First-principles data

Q: What does PBEsol give for the (100) surface of Cd2SnGeP4 in I-4 (11.6 Å film)?
A: The calculated band gap is 0.87 eV.

Q: What does HSE06 give for the (10-10) surface plane of MgCu2 in P63/mmc (d_slab = 8.5 Å)?
A: The calculated band gap is 0.00 eV.
In experiments on bulk MgCu2 (Fd-3m), the band gap is 0 eV (a metal, no gap).

Task: estimate the HSE06 result for the (001) surface plane of PdAuBi4 in P21/c (d_slab = 10.2 Å).
Answer: calculated band gap 0.00 eV

Task: estimate the r2SCAN+SOC result for the (10-11) surface plane of La2Y3 in R-3m (d_slab = 9.3 Å).
Answer: calculated band gap 0.00 eV

Q: What does HSE03 give for the (110) surface of BaPt2Sb2 in C2/m (9.5 Å film)?
A: The calculated band gap is 0.00 eV.
In experiments on bulk BaPt2Sb2 (monoclinic variant of CaBe2Ge2 type, C2/m), the band gap is 0 eV (a metal, no gap).

Q: What does PBE0 give for Nb4Ir4Ga2BiSb in I-4?
A: The calculated band gap is 1.70 eV.

Task: estimate the LDA result for the (010) surface plane of Mg2CdZnO4 in Cm (d_slab = 6.7 Å).
Answer: calculated band gap 1.82 eV

Q: What does PBEsol give for the (001) surface of KFeCl4 in P21/c (14.6 Å film)?
A: The calculated band gap is 1.14 eV.

Q: What does HSE12 give for NiAg2Al5 in R3m?
A: The calculated band gap is 0.00 eV.

Q: What does HSE06 give for the (100) surface plane of Mg2TaN3 in Cmc21 (d_slab = 5.1 Å)?
A: The calculated band gap is 3.33 eV.

Task: estimate the HSE06 result for the (110) surface plane of Ba4Mg5La in P4/mmm (d_slab = 11.8 Å).
Answer: calculated band gap 0.00 eV

Q: What does PBEsol give for NaAg2AsO4 in I-42m?
A: The calculated band gap is 0.40 eV.

Q: What does HSE06 give for a (001) film of Fe5Ni6Ge (about 10 Å thick (on the ordered crystal's own axes), with Co for the outermost Fe)?
A: The calculated band gap is 0.00 eV.

Q: What does TASK give for Ca2Al3 in Fdd2?
A: The calculated band gap is 0.00 eV.

Task: estimate the HSE06 result for magnesium polonide (MgPo) in F-43m.
Answer: calculated band gap 1.82 eV

Q: What does PBEsol give for the (10-10) surface plane of SrMg2Ag2Sn2 in R-3m (d_slab = 5.4 Å)?
A: The calculated band gap is 0.00 eV.

Task: estimate the PBEsol result for the (100) surface plane of Cd3Hg2S3Se2 in C2 (d_slab = 4.7 Å).
Answer: calculated band gap 1.90 eV

Q: What does rVV10 give for a two-dimensional structure of FeOCl-type zirconium nitride chloride (N = 3 layers)?
A: The calculated band gap is 1.88 eV.
When bulk ZrNCl (R-3m) is measured, the band gap is 2.5 eV.

Q: What does r2SCAN give for the (11-20) surface plane of strontium metatantalate (SrTa2O6) in P-31m (d_slab = 5.3 Å)?
A: The calculated band gap is 4.93 eV.
When bulk SrTa2O6 (Pnma) is measured, the band gap is 4.4 eV (powder, diffuse-reflection absorption spectroscopy).

Q: What does LDA give for a film with its surfaces parallel to the (11-20) planes of ScInAl (thickness ≈ 14 Å, Ga substituted for the outermost Al)?
A: The calculated band gap is 0.00 eV.

Task: estimate the PBEsol result for the (100) surface plane of Cs2MgI4 in I4/mmm (d_slab = 14.5 Å).
Answer: calculated band gap 2.44 eV

Q: What does HSE06 give for RbAgHgSe2 in I-4m2?
A: The calculated band gap is 0.95 eV.

Q: What does N12 give for the (11-20) surface plane of Zr6AlN in R-3 (d_slab = 4.2 Å)?
A: The calculated band gap is 0.00 eV.

Task: estimate the PBEsol result for the (11-20) surface of Cr2NbMoN4 in P3m1 (5.6 Å film) (remark: doubtful).
Answer: calculated band gap 0.00 eV

Q: What does TASK give for Re4CrSi3 in I4/mcm?
A: The calculated band gap is 0.00 eV.

Task: estimate the HSE06 result for the (110) surface plane of NaCl-type barium polonide (d_slab = 5.0 Å).
Answer: calculated band gap 2.69 eV

Task: estimate the HSE06 result for Ba2Ag2ZnO2Se2 in I4/mmm.
Answer: calculated band gap 1.43 eV

Task: estimate the PBEsol result for K4OBr2 in I4/mmm.
Answer: calculated band gap 1.00 eV

Q: What does HISS give for Ru2CoAl2 in I4/mmm?
A: The calculated band gap is 0.00 eV.

Task: estimate the HSE06 result for the (010) surface of V9W in P21/m (6.3 Å film).
Answer: calculated band gap 0.00 eV

Q: What does LDA give for the (100) surface plane of KZrF5 in Immm (d_slab = 10.4 Å)?
A: The calculated band gap is 5.58 eV.

Q: What does CAM-B3LYP give for MoPt2Se5Te in Cm (remark: doubtful)?
A: The calculated band gap is 2.68 eV.